Simulation summary

Task: estimate the MACE-MPA-0 (machine-learned potential) result for orthorhombic TaTi<sub>3</sub>Si<sub>4</sub> (Pmmm) (biaxially strained by +1.2% in the (100) plane).
Answer: cell volume per atom 15.0 Å³ per atom

Task: estimate the MS2 result for rock-salt TlBr (Fm-3m) (+2.4% uniaxial strain along [001], other dimensions held).
Answer: calculated lowest direct bandgap 2.157 eV
In the lab, unstrained TlBr (Pm-3m) shows a smallest direct gap of 3.05 eV (optical).

Q: What does DFT-PBE give for trigonal Ba<sub>2</sub>MgBr<sub>6</sub> (P-3m1)?
A: The unit-cell edge length a is 5.497 Å, the c is 12.13 Å, the density is 4.074 g/cm^3 and the nearest-neighbor distance averaged over all atoms is 3.036 Å.

Task: estimate the DFT-PBE result for MnMg2In (Fm-3m).
Answer: elastic modulus C<sub>12</sub> 47.29 GPa, elastic modulus C<sub>44</sub> 39.43 GPa, maximum local spin moment 3.725 μB and Voigt-Reuss-Hill Poisson ratio ν<sub>VRH</sub> 0.376

Q: What does HSEsol give for AgCrZrS4 (P2/m) (on the lattice of AgCrZrSe4)?
A: The magnetic moment per atom is 0.43 μB per atom.

Q: What does PBE+U give for monoclinic SrMn<sub>2</sub>Al<sub>2</sub>O<sub>7</sub> (C2/c)?
A: The unit-cell edge length a is 13.77 Å, the b-axis length is 9.132 Å, the c is 5.748 Å and the conventional unit-cell parameter β is 104.4 °.

Task: estimate the DFT-PBE result for trigonal La<sub>2</sub>O<sub>3</sub> (P-3m1) (biaxially strained by +2.4% in the (10-10) plane).
Answer: cell volume per atom 17.1 Å³ per atom
As measured, unstrained La2O3 (Ia-3) has a volume of 18.62 Å³/atom (diffraction).

Task: estimate the PBE0@PBE result for a nanosheet of HfSn<sub>3</sub>Se<sub>6</sub>S<sub>2</sub> (biaxial strain ε<sub>∥</sub> = -1.5%).
Answer: valence band maximum below the vacuum level 6.80 eV

Q: What does Stillinger-Weber (force field) give for rhombohedral Hg<sub>2</sub>Cd<sub>5</sub>S<sub>6</sub>Te (R3m)?
A: The cell volume per atom is 26.1 Å³ per atom.

Q: What does DFT (LDA) give for monoclinic NaNiO<sub>2</sub> (biaxially strained by -3.6% in the (001) plane)?
A: The magnetic moment per atom is 0.25 μB per atom.

Task: estimate the LAK result for HfZrGe2O8 (I-4) (+3% biaxial strain in the (100) plane).
Answer: electron effective mass 0.88 m_0

Q: What does DFT-PBE give for monoclinic ScInYN<sub>3</sub> (C2/m) (remark: doubtful: it includes the strain energy of another functional's geometry)?
A: The E<sub>form</sub> is -1.04 eV/atom.

Q: What does MACE-MPA-0 (machine-learned potential) give for rhombohedral HgSn<sub>3</sub>S<sub>4</sub> (R-3m)?
A: The cell volume per atom is 24.0 Å³ per atom.

Q: What does SevenNet-l3i5 (machine-learned potential) give for tetragonal HfSiO<sub>4</sub> (I-4m2) (biaxially strained by +0.75% in the (001) plane)?
A: The elastic strain energy is 1.137 meV per atom and the mean in-plane stress (negative in compression) is 2.094 GPa.

Q: What does DFT-PBE give for layered perovskite RbLaTa<sub>2</sub>O<sub>7</sub>?
A: The calculated E<sub>gap</sub> is 2.24 eV.
As measured, it has a band gap of 3.88 eV (powder, diffuse reflectance).

Task: estimate the SevenNet-0 (machine-learned potential) result for tetragonal V<sub>2</sub>OSeI<sub>2</sub> (P4mm).
Answer: softest optical mode frequency at q = 0 (negative if unstable) -325.7 cm^-1